First-principles data

Formula	Symmetry	Case	Method	Remark	Result	experiment
CuLuSSe	#109	-	PET-MAD-S 1.6 (machine-learned potential)	-	mean atomic volume 20 Å³ per atom	-
CN5Ti6	#10	+3% axial strain along [010] at fixed cross-section	DFT (r2SCAN)	-	nearest-neighbor distance averaged over all atoms 2.120 Å; shortest center-to-vertex distance in the N coordination polyhedron 2.117 Å; maximum distance from N to its first-shell neighbors 2.186 Å	-
Cd2SSe	#31	(001) plane strained biaxially by +1%	Stillinger-Weber (force field)	-	strain energy 1.692 meV/atom; average in-plane normal stress (+ tensile, − compressive) 1.022 GPa	-
Co3TeO6	R3	-	DFT (PBEsol)	not the ground state	mean atomic volume 10 Å³ per atom	Co3TeO6 (C2/c): volume 11.28 Å³/atom (292 K, diffraction)
Ge2BiSb3Te8	Pm	-1% biaxial strain in the (001) plane	rev-vdW-DF2	-	maximum distance from Ge to its first-shell neighbors 2.861 Å; out-of-plane strain normal to (001) 1.149 %	-
Ge3Sn	P-6m2	-	PET-OMat-S (machine-learned potential)	without LO-TO splitting	highest Γ-point phonon frequency 257 cm^-1	-
CuGaO4Si	#9	(001) plane strained biaxially by +0.5%	DFT (r2SCAN)	-	cell length a 6.050 Å; unit-cell parameter b 10.45 Å; length of lattice vector c 5.668 Å; mass per unit volume 4.717 g/cm3; nearest-neighbor distance averaged over all atoms 1.693 Å; shortest center-to-vertex distance in the Si coordination polyhedron 1.595 Å	-
BN	#216	P = 6 GPa	revPBE	-	m_e* 0.39 m0	-
In3P2As	Imm2	-	HSE06@PBE	-	computed band gap 0.9 eV	-
Co3Ge2Pd2Si3	#65	-	rev-vdW-DF2	-	electronic density of states near the Fermi level (within about 0.2 eV) 0.538 states/eV per atom	-
O6Pb2TiZr	#107	(001) plane strained biaxially by -1%	SCAN	-	hole eff. mass (directional harmonic avg.) 0.507 m0	-
SnTeZr	#129	using the ZrGeTe cell parameters	DFT-LDA	without LO-TO splitting	highest Γ-point phonon frequency 253 cm^-1	-